Calculated properties

At the HSE06 level, GaSiO3 (C2/c) shows a theoretical Eg (direct) of 4.29 eV.
At the r2SCAN level, tetragonal Ti2Au intermetallic (No. 139) shows a ρ_calc of 9.54 g/cm³, an energy relative to competing phases of 50 meV atom⁻¹, a cohesive energy of 4.63 eV atom⁻¹ and a density of states at the Fermi level of 0.36 per eV per atom.
According to derived from a search for surface states (r²SCAN+rVV10), AlGeO3 (P-31m) has a semi-local surface gap normalised to the bulk value, Eg,surf/Eg,bulk of 0.00 %.
According to r2SCAN, an isolated Cu impurity in monoclinic TiNb2 intermetallic (No. 12) has a copper heat of solution of 0.03 eV, a heat of solution of copper at its solubility limit of 0.38 eV, a Cu solute misfit volume ΔV of -6.8 Å³ and an excess of the dissolution enthalpy at saturation over its element-referenced value of 0.35 eV.
According to r²SCAN+rVV10, monoclinic HgIn2Se3 (mercury indium selenide) (No. 12) has a shear modulus μ of 8 GPa and an E-modulus of 21 GPa.
At the r2SCAN level, Bi2ZnO6 (P42/mnm) shows a ρ_calc of 8.35 g/cm³, a cohesive energy of 3.62 eV atom⁻¹ and a density of states at the Fermi level of 0.037 per eV per atom.
According to r2SCAN, Cu2MnIn (Fm-3m) has a volume of 14.7 Å3/atom. Measurements on it find a volume of 15.02 Å³/atom (diffraction).
According to HSE06, rhombohedral ordered ZnSe0.8S0.2 (No. 160) has a theoretical band-gap energy of 2.37 eV. In the lab, ZnSe0.8S0.2 (P63mc) shows a band gap of 2.84 eV (nanostructure, UV-vis absorption edge).
According to r²SCAN+rVV10, orthorhombic CuPSe (No. 62) has a ρ_calc of 5.03 g/cm³, an energy relative to competing phases of 6 meV atom⁻¹, a cohesive energy of 3.64 eV atom⁻¹ and a density of states at the Fermi level of 0.19 per eV per atom.
According to r²SCAN+rVV10, the (111) facet of tetragonal pentatungsten trisilicide (No. 140) has a work function Φ of 4.64 eV.
At the r2SCAN level, orthorhombic LiGdO2 (lithium gadolinium oxide) (No. 62) shows a frequency of the lowest Γ-point optical mode of 56 cm^-1.
According to r²SCAN+rVV10, trigonal Li2Ag5Cd5 intermetallic (No. 156) has a bulk elastic modulus of 77 GPa.
According to r²SCAN+rVV10, monoclinic lithium magnesium orthosilicate (No. 7) has a formation enthalpy of -2.86 eV atom⁻¹.
According to HSE06, Ca3TaO6 (R-3) (remark: the magnetic order is undecided) has a maximum on-site magnetic moment of 0.18 Bohr magnetons and a saturation magnetization of 0.08 T.
According to G0W0 from r²SCAN, wurtzite-derived magnesium germanium nitride has a theoretical electronic energy gap Eg in the G0W0 approximation of 4.63 eV. Experimentally, MgGeN2 (Pna21) has a band gap of 4.28 eV (film, optical transmittance).
According to r2SCAN, hexagonal AuZn3 intermetallic (No. 194) has a net spin moment of 0.00 μB/atom.
According to r2SCAN, hexagonal Th2Ru12As7 (thorium ruthenium arsenide) (No. 174) has a volume of 15.8 Å3/atom.
According to r2SCAN, Ti4AgN2 (Cmcm) has a volume of 12.8 Å3/atom.
According to r²SCAN, harmonic, SrMg2Bi2 (P-3m1) has a r2SCAN wavenumber of the lowest Γ-point optical phonon (negative when imaginary) of 56 cm^-1, a r2SCAN wavenumber of the highest optical mode at Γ excluding the non-analytical term of 233 cm^-1, a softest cell-doubling zone-boundary phonon in r2SCAN (imaginary frequencies given as negative) of 38 cm^-1, a largest imaginary phonon frequency (r2SCAN, given as negative, 0 if none) of 0 cm^-1, an ω_max (r2SCAN) of 263 cm^-1 and a mean vibrational frequency from the r²SCAN functional of 129 cm^-1.
According to optB86b-vdW, trigonal PbSb4Te7 (No. 164) has a formation enthalpy of -0.16 eV atom⁻¹.
At the r2SCAN level, orthorhombic LaCu3 intermetallic (No. 62) shows a particle elongation (Gibbs–Wulff construction) of 1.08, a degree of flatness of the equilibrium particle shape of 1.02, an area fraction of the dominant facet family in the Wulff shape of 22 %, a mean surface energy of the equilibrium morphology of 1.138 J/m², an energy of formation of a 5 nm nanocrystal of 0.012 eV atom⁻¹ and an equilibrium morphology sphericity of 0.96.
According to r2SCAN, monoclinic beryllium diphosphide (No. 14) has a formation enthalpy of -0.39 eV atom⁻¹.
At the r2SCAN level, the (10-11) facet of rhombohedral ordered Sc4Zr0.5Ti4.5B18 (No. 166) shows a surface energy of 3.45 J/m².
According to HSEsol, monoclinic Hf15VO32 (hafnium vanadium oxide) (No. 8) (remark: the magnetic order is undecided) has a net spin moment of 0.02 μB/atom.
According to r²SCANh, Be2GeSiP4 (I-4) has a theoretical band-gap energy of 1.59 eV.
According to r2SCAN, a neutral O vacancy in Ca2PtTiO6 (P21/c) has a ΔM_tot per vacancy of 0.00 Bohr magnetons.
According to PBEsol, the (10-12) surface of GaHf3N2 (P63/mmc) has a work function Φ of 3.49 eV.
According to r2SCAN, monoclinic Tm2OS2 (No. 14) has a ρ_calc of 7.58 g/cm³ and an energy relative to competing phases of 19 meV atom⁻¹.
At the r²SCAN+U, at the ground state's structure level, monoclinic La2SiO4(CN2) (No. 14) shows a predicted Ce³⁺ 5d level position below the host CBM of 0.81 eV.
According to HSE06, Al2Si2O7 (C2/c) has a theoretical Eg (direct) of 7.19 eV.
At the r2SCAN level, orthorhombic ScRhSb (scandium rhodium antimonide) (No. 62) shows a ρ_calc of 7.77 g/cm³, an energy relative to competing phases of 61 meV atom⁻¹, a cohesive energy of 4.99 eV atom⁻¹ and a density of states at the Fermi level of 0.43 per eV per atom.
At the r²SCAN+rVV10 level, tetragonal ordered AgIn0.5Ga0.5Se2 (No. 82) shows a formation enthalpy of -0.50 eV atom⁻¹.